| crystal | space group | system | experimental value | theory | remark | result |
|---|---|---|---|---|---|---|
| Bi2Te3 | R-3m | +1.5% biaxial strain in the (0001) plane | - | PBE+D3(BJ) | - | energy difference ΔE with respect to the unstrained lattice 2.668 meV atom⁻¹; avg. in-plane stress (+ = tension) 0.891 GPa |
| tetragonal ordered Sr₀.₅Ca₀.₅RuO₃ | I4̄2m, no. 121 | biaxial ε_∥ = -2.4%, (001) plane | - | r2SCAN meta-GGA | - | electron spin polarization in an energy window around E_F -92.52 %; largest atomic spin magnetic moment 1.426 μ_B; energy difference ΔE with respect to the unstrained lattice 15.01 meV atom⁻¹; avg. in-plane stress (+ = tension) -8.280 GPa |
| GeSiO4 | F-43m | - | - | MACE-MPA-0+D3(BJ) (machine-learned potential) | - | longitudinal wave velocity of the polycrystalline aggregate 8.825 km/s; isotropic aggregate V_S 4.189 km/s; Θ_D (elastic) 525.3 K |
| B2 RuAl | - | - | Poisson's ratio = 0.28 (polycrystal, experimental column of Table 8) | r2SCAN+rVV10 | - | second-order elastic constant C44 141.0 GPa; ν_H 0.277; longitudinal wave velocity of the polycrystalline aggregate 6.952 km/s; isotropic aggregate V_S 3.864 km/s; Θ_D (elastic) 541.7 K |
| rhombohedral ordered CoGe₀.₂₅Si₀.₇₅ | R3, no. 146 | - | - | SevenNet-l3i5 (machine-learned potential) | without LO-TO splitting | highest optical phonon frequency at Γ 394 cm⁻¹ |
| monoclinic MgZn₅S₆ | Cm, no. 8 | - | - | B3LYP+D3(BJ) | - | calculated smallest direct gap 3.686 eV |
| hexagonal ordered PtSb₀.₅As₀.₅ | P6̄m2, no. 187 | biaxial ε_∥ = +2%, (0001) plane | - | SevenNet-0 (machine-learned potential) | - | energy difference ΔE with respect to the unstrained lattice 8.721 meV atom⁻¹; avg. in-plane stress (+ = tension) 3.551 GPa |
| orthorhombic LaTiO₃ | Pnma, no. 62 | biaxial ε_∥ = -0.75%, (001) plane | - | PET-OMat-S (machine-learned potential) | - | energy difference ΔE with respect to the unstrained lattice 1.001 meV atom⁻¹; avg. in-plane stress (+ = tension) -1.699 GPa |